Calculated properties

With HSE06+D3(BJ), we obtain for S2Sc2Se (No. 166) a calculated smallest direct gap of 3.276 eV.
With DFT-r2SCAN, we obtain for AgLi2LaBi2 (P-3m1) a volume of 24.5 Å³/atom.
Calculations on Ge2Mg4PdRh (No. 187) with DFT-PBEsol yield a formation energy of -0.50 eV/atom.
Calculations on C6H4S4 (No. 14) (6 GPa) with SG4 yield a calculated band gap of 0.70 eV.
Calculations on In5Zn (No. 51) with DFT-HSE06 yield a formation energy of 0.04 eV/atom.
With LDA+U, we obtain for C3H6CrN2O6 (No. 11) (2 GPa) a calculated smallest direct gap of 1.449 eV.
Calculations on BiCuSn (No. 215) with DFT-r2SCAN yield a volume of 24.3 Å³/atom.
With DFT-r2SCAN, we obtain for Ag3BiInSn (No. 146) a volume of 22.7 Å³/atom.
With DFT-r2SCAN, we obtain for ZrPd2In (P4/mmm) a bulk modulus of 120 GPa.
With DFT-PBEsol, we obtain for HfO5W (No. 12) (Cm-ordered, unlike-pair fraction 86%) a volume of 14.0 Å³/atom.
With DFT-PBEsol, we obtain for SrTi2HfO6 (P4/mmm) (at 6 GPa) a volume of 11.0 Å³/atom.
Calculations on InAl5AsSb5 (P3m1) with TPSS (remark: doubtful: it includes the strain energy of another functional's geometry) yield a formation energy of -0.14 eV/atom.
With PBEsol+D3(BJ), we obtain for montroydite (mercury oxide) (No. 62) (ε = +1.5% along [100], all other strain components zero) (remark: doubtful: it relaxed to a cell whose proportions differ from the given one's by over 8%; without LO-TO splitting) a highest zone-center phonon of 460 cm-1.
Calculations on KNp2Te6 (Immm) (+3% biaxial strain in the (001) plane, other dimensions held) with DFT-HSE06 (remark: doubtful: the k-points may have missed a band edge, or a crossing of bands) yield a spin polarisation near the Fermi level of 75.85 % and a largest spin moment on one atom of 3.612 μB.
With DFT (LDA), we obtain for CPb5Si8 (No. 160) a calculated band gap of 0.00 eV.
Calculations on Mg2Pb2SSe3 (No. 99) with mTASK yield a hole mass (harmonic mean over directions) of 0.263 m_e.
With MACE-MPA-0 (machine-learned potential), we obtain for Ag2HgO4Si (No. 82) a volume of 14.2 Å³/atom.
Calculations on CaMn2Sb2 (No. 164) ((0001)-plane biaxial strain: +3%) with DFT (LDA) (remark: not the ground state) yield a magnetic moment of 1.51 μB/atom.
With DFT-r2SCAN, we obtain for Co2Fe9Ni (No. 123) (remark: without LO-TO splitting) a highest zone-center phonon of 319 cm-1.
With DFT-r2SCAN, we obtain for As3Bi3Nb4Ta2 (No. 8) ((100)-plane biaxial strain: +3%) a volume of 20.9 Å³/atom.
Calculations on C6H8I2N2Ni (P2/c) with rSCAN yield a calculated smallest direct gap of 1.138 eV.
In experiments on unstrained InN (wurtzite, P63mc), the band gap is 0.7 eV (298 K, approximate). With DFT (LDA), we obtain for wurtzite indium(III) nitride (No. 186) (+2.25% [1-100]/[11-20] shear strain) a calculated band gap of 0.00 eV.
When Sn2V (Fddd) is measured, the volume is 20.24 Å³/atom (diffraction). Calculations on Sn2V (No. 140) with BEEF-vdW yield a volume of 20.7 Å³/atom.
With MACE-MPA-0 (machine-learned potential), we obtain for AlAs5In4 (No. 8) ((100)-plane biaxial strain: +0.75%) a volume of 28.5 Å³/atom.
Calculations on Fe3Co4Si (I4/mmm) with DFT-r2SCAN yield a magnetic moment of 1.97 μB/atom.
Calculations on Cl2O2Sr2Zn (No. 12) with mBJ yield a calculated smallest direct gap of 5.890 eV.
With HISS, we obtain for ErRbS2 (No. 194) (with the lattice vectors of CsErS2) a magnetic moment of 0.75 μB/atom.
With HISS, we obtain for FePt2Mn (Pmmm) (remark: not the ground state; doubtful: the cell isn't fully relaxed) a calculated band gap of 0.00 eV.
Calculations on IrO6PtRa (No. 162) with DFT-r2SCAN yield a formation energy of -1.26 eV/atom.
Calculations on Pb4SSe3 (Cmmm) with M06-SX yield a calculated smallest direct gap of 0.916 eV.
With MS0, we obtain for GeLaRu (No. 129) a density of states within about 0.2 eV of the Fermi level of 0.789 states/eV per atom.
Measurements on Ag2ZnGeS4 (phase not stated) find a formation enthalpy of -448.9 kJ/mol (298.15 K, from equilibrium with GeS, Ge and ZnS, extrapolated from about 500 K, EMF of galvanic cells). Calculations on Ag2ZnGeS4 (I-42m) with DFT-HSE06 (remark: doubtful: it includes the strain energy of another functional's geometry) yield a formation energy of -0.45 eV/atom.